First-principles data

| Formula | Symmetry | Case | Theory | Remark | Result | experiment |
|---|---|---|---|---|---|---|
| gadolinium orthoaluminate (GdAlO3) | C2/m | - | MACE-MPA-0 (machine-learned potential) | - | bulk modulus K 140 GPa | GdAlO3 (orthorhombic perovskite, Pnma): bulk modulus = 191 GPa (single crystal, single-crystal XRD) |
| α-CsCl | Pm-3m | (110) surface, 14.1 Å film | HSE06 | - | calculated E_gap 5.42 eV | bulk CsCl (Pm-3m): band gap = 8.3 eV |
| TaNb2WC2 | P3m1 | - | PBE | - | DOS near EF (about ±0.4 eV) 0.371 states/eV per atom | - |
| BST 50/50 (BaSrTi2O6) | R3m | neutral interstitial barium (Ba(i)), 30-atom cell, from the pure elements | PBEsol | doubtful: it includes the strain energy of another functional's geometry | E_f 4.98 eV | - |
| NbTaS2Se2 | P3m1 | arsenic incorporated on the sulfur sublattice (As(S)) (next to 3 Ta), 1 in 8 | PBE+D3(BJ) | - | energy of substitution 2.05 eV | - |
| hafnium(IV) telluride (HfTe2) | P-3m1 | atomically thin sheet, 2 layers | r²SCAN | - | E_vac − EF 4.83 eV | - |
| osbornite (titanium(III) nitride) | - | (001) face, 19.1 Å film | PBE | - | γ_surf 1.25 J/m^2 | - |
| Al2SeS | R3m | - | PBE+D3(BJ) | - | formation enthalpy -0.78 eV per atom | - |
| HfZr2CN2 | Immm | (001) surface, 9.8 Å film | PBE | - | DOS near EF (about ±0.2 eV) 0.400 states/eV per atom | - |
| chalcopyrite MgSiN2 | I-42d | (110) surface, 9.8 Å film | HSE06@PBE | - | calculated min. direct gap 4.141 eV | MgSiN2 (Pna21): smallest direct gap = 6.35 eV (film, optical transmittance) |
| Li5TiP3 | P-1 | neutral vacancy on the titanium sublattice (V(Ti)), 36-atom cell, from the pure elements | MS2 | doubtful: it includes the strain energy of another functional's geometry | E_f 5.93 eV | - |
| W3S5Se | Cm | atomically thin sheet, 2 layers | r2SCAN+D3(BJ) | - | harmonic mean of the directional hole effective masses 1.035 m_e | - |
| Zr6CN5 | P2/m | - | r²SCAN | - | DOS near EF (about ±0.4 eV) 0.298 states/eV per atom | - |
| AuLiTe4(010) surface | P2/c | 8.8 Å film | PBEsol | - | average nearest-neighbor distance ⟨dNN⟩ 2.676 Å; geometric slab thickness excluding atomic radii 7.804 Å; shortest nearest-neighbor distance 2.652 Å | - |
| NbCrC(100) surface | P4/nmm | 4.6 Å film | SevenNet-l3i5 (machine-learned potential) | - | γ_surf 3.00 J/m^2 | - |
| β-indium(II) selenide | - | - | PET-OMat-S+D3(BJ) (machine-learned potential) | - | V/N 29.5 Å^3/atom | - |
| cobalt metal (Co) | - | slab model of the (001) surface, about 14 Å thick, with Fe for the outermost Co | LDA (VWN) | - | magnetic moment 1.84 μB per atom | - |
| Ge2SSe | P21/m | sheet, 3 layers | HSE06@PBE | - | calculated E_gap 1.56 eV | bulk Ge2SSe (alloy, Pnma): band gap = 1.28 eV (optical absorption) |
| cubic cadmium monosulfide | F-43m | - | PBE0@PBE | - | calculated E_gap 2.81 eV | band gap = 2.5 eV (β, zincblende) |
| NbMoS4 | Cm | Bi substituting for S (site 1 of 4), 1 in 24 | GFN1-xTB (tight binding) | - | DOS near EF (about ±0.4 eV) 0.429 states/eV per atom | - |
| hafnium(IV) carbide (HfC) | I4/mmm | fluorine incorporated on the carbon sublattice (F(C)), under +1% of biaxial strain in the (001) plane, 1 in 16 | PBE | - | DOS near EF (about ±0.4 eV) 0.186 states/eV per atom | - |
| ZrTa2C3 | P-3m1 | boron incorporated on the carbon sublattice (B(C)) (next to 6 Ta), 16.7% B | PBEsol | - | DOS near EF (about ±0.4 eV) 0.276 states/eV per atom | - |
| Li2TaNbO6 | Fm-3m | - | PBE | - | CBM effective mass 0.41 m_e | - |
| InGa2As3(010) surface | Cmc21 | 7.1 Å film | PBE | doubtful: it includes the strain energy of another functional's geometry | γ_surf 0.42 J/m^2 | - |